Simulation summary

Q: What does DFT-PBEsol give for a (100)-oriented intermetallic Ti4CoCu3 surface (space group No. 107) (6.4 Å slab)?
A: The work function is 4.27 eV.

Q: What does DFT-r2SCAN give for YWN3 (yttrium tungsten nitride) (space group No. 15)?
A: The V/N is 15.2 Å3/atom.

Task: estimate the BLYP result for intermetallic ZrNbFe4 (space group No. 216).
Answer: density of states within about 0.4 eV of the Fermi energy 1.187 states/eV per atom, near-EF spin polarization -13.19 % and largest on-site spin moment 1.533 μ_B

Task: estimate the PET-MAD-S 1.6 (machine-learned potential) result for intermetallic RhCu3Al6 (space group No. 156) (remark: without LO-TO splitting).
Answer: highest-frequency Γ mode without LO–TO splitting 372 cm^-1

Q: What does HISS give for a (10-11)-oriented intermetallic Ta5Nb2Ni6 surface (space group No. 166) (12.5 Å slab)?
A: The density of states within about 0.2 eV of the Fermi energy is 0.655 states/eV per atom.

Task: estimate the DFT-r2SCAN result for a neutral Ga monovacancy (V_{Ga}) (next to 1 N) in Ga3NP2 (space group No. 44) (30-site supercell).
Answer: total spin moment ms of the cell 1 μ_B and largest on-site spin moment 0.254 μ_B

Task: estimate the DFT-r2SCAN result for an I atom occupying a Te lattice site (I_{Te}) in Cu2HgSnTe4 (copper mercury tin telluride) (space group No. 121) (sublattice concentration 1/16).
Answer: ΔE_sub 0.27 eV

Q: What does MACE-MPA-0 (machine-learned potential) give for CdAs4 (space group P21/c)?
A: The E_f is -0.03 eV per atom.

Task: estimate the rVV10 result for a neutral O monovacancy (V_{O}) in MnPd2O6 (manganese palladium oxide) (space group No. 162) (27-site supercell).
Answer: total spin moment ms of the cell 9 μ_B and largest on-site spin moment 2.520 μ_B

Task: estimate the DFT-PBEsol result for a neutral W-on-Y antisite (W_{Y}) in YWO4 (yttrium tungsten oxide) (space group No. 65) (24-atom cell, chemical potentials of the pure elements).
Answer: defect formation energy 5.45 eV

Task: estimate the DFT-PBEsol result for a Nb atom occupying a Zr lattice site (Nb_{Zr}) in Zr2WGe2 (zirconium tungsten germanide) (space group No. 127) (sublattice concentration 1/12).
Answer: density of states within about 0.4 eV of the Fermi energy 0.381 states/eV per atom

Task: estimate the MACE-MPA-0 (machine-learned potential) result for a (11-20)-oriented intermetallic CoPtNiAl surface (space group No. 160) (8.1 Å slab).
Answer: surface formation energy 1.68 J/m²

Q: What does AM05 give for a neutral Hf vacancy in HfZrV4 (space group F-43m) (24-atom cell, from the pure elements) (remark: doubtful: it includes the strain energy of another functional's geometry)?
A: The defect formation energy is 3.51 eV.

Task: estimate the r2SCANh result for an As atom occupying a S lattice site (As_{S}) (site 2 of 2) in Cd2Zn2S3Se (space group No. 42) (sublattice concentration 1/12) (remark: doubtful).
Answer: computed largest gap near EF 0.923 eV

Q: What does DFT-PBEsol give for intermetallic RhNiCu4 (space group No. 123)?
A: The elastic stiffness c33 is 216.4 GPa, the elastic stiffness c44 is 112.5 GPa, the Poisson's ratio from the Hill-averaged bulk and shear moduli is 0.346, the longitudinal acoustic velocity (polycrystalline average) is 5.327 km s⁻¹, the vt (polycrystal) is 2.582 km s⁻¹ and the θD from the mean sound velocity is 381.5 K.

Q: What does DFT (LDA) give for the (010) surface plane of Nb2VSe4 (niobium vanadium selenide) (space group No. 12) (5.2 Å slab) (remark: not the ground state)?
A: The density of states within about 0.2 eV of the Fermi energy is 0.758 states/eV per atom, the near-EF spin polarization is 24.42 % and the largest on-site spin moment is 2.241 μ_B.

Task: estimate the DFT-r2SCAN result for the (10-10) surface plane of Sc3GaO (scandium gallium oxide) (space group No. 194) (15.8 Å slab).
Answer: work function 3.97 eV

Q: What does HISS give for a (110)-oriented Cu2SiS3 surface (space group No. 36) (10.9 Å slab)?
A: The ionisation energy is 6.44 eV.

Q: What does r2SCAN+D3(BJ) give for InGa3Te2Se2 (space group No. 8)?
A: The computed Eg is 0.57 eV.

Q: What does PBEsol+DMFT give for intermetallic Ir3Co (space group No. 187)?
A: The maximum PM-phase persistent d-shell moment is 0.865 μ_B and the highest instantaneous on-site magnetic moment of the d electrons is 1.704 μ_B.

Task: estimate the DFT-PBEsol result for a (0001)-oriented intermetallic Cu2Sn3 surface (space group No. 167) (7.9 Å slab).
Answer: work function 4.12 eV

Q: What does DFT-r2SCAN give for Na2TlPO4 (space group No. 121)?
A: The V/N is 14.4 Å3/atom.

Q: What does DFT-PBEsol give for a Li atom occupying a Zn lattice site (Li_{Zn}) (9-fold site) in intermetallic Ba2Zn2Al (space group No. 12) (sublattice concentration 1/12)?
A: The density of states within about 0.4 eV of the Fermi energy is 0.791 states/eV per atom.

Task: estimate the BEEF-vdW result for the (010) surface plane of Cu2I3 (copper iodide) (space group No. 9) (6.1 Å slab).
Answer: density of states within about 0.2 eV of the Fermi energy 1.510 states/eV per atom

Experiment gives Cu2ZnGeS4 (I-4) a = 5.342, c = 10.51 Å (X-ray diffraction).
Task: estimate the DFT-r2SCAN result for kesterite Cu2ZnGeS4.
Answer: unit cell dimension a 5.310 angstrom and lattice parameter c 10.52 angstrom

Measurements on undoped GaSe (P-6m2) find a band gap of 2.0 eV (300 K).
Task: estimate the rVV10 result for an In atom occupying a Se lattice site (In_{Se}) (site 2 of 2) in GaSe (gallium selenide) (space group No. 187) (sublattice concentration 1/16).
Answer: computed largest gap near EF 0.266 eV and computed E_gap (HOMO-LUMO) 0.000 eV

Q: What does mBEEF give for a (100)-oriented intermetallic Pt2Ag surface (space group No. 11) (8.1 Å slab) (remark: doubtful: it includes the strain energy of another functional's geometry)?
A: The surface formation energy is 1.19 J/m².

Q: What does DFT-r2SCAN give for a Ga atom occupying a Sb lattice site (Ga_{Sb}) in A15 V3Sb (sublattice concentration 1/8)?
A: The unit cell dimension a is 4.890 angstrom, the mean distance between the dopant and its 12 nearest neighbours is 2.678 angstrom and the relative variation of the volume per atom is -0.926 %.

Q: What does DFT-r2SCAN give for a neutral Ni monovacancy (V_{Ni}) (next to 8 Al, 2 Co and 4 Rh) in intermetallic Rh3CoNi3Al7 (space group No. 1) (28-site supercell)?
A: The density of states within about 0.4 eV of the Fermi energy is 0.432 states/eV per atom.

Q: What does DFT-HSE06 give for an In atom occupying a Ga lattice site (In_{Ga}) (site 3 of 3) in intermetallic La2IrPt3Ga4 (space group No. 21) (sublattice concentration 1/12)?
A: The density of states within about 0.4 eV of the Fermi energy is 0.463 states/eV per atom.

Q: What does DFT-r2SCAN give for a neutral Al-on-Au antisite (Al_{Au}) in intermetallic HfAuAl (space group No. 187) (36-atom cell, chemical potentials of the pure elements)?
A: The defect formation energy is 0.45 eV.

Q: What does DFT (LDA) give for Pt substituting for Cu in Ba2CuO3 (space group Immm) (1 in 5) (remark: doubtful: it includes the strain energy of another functional's geometry)?
A: The ΔE_sub is -0.25 eV.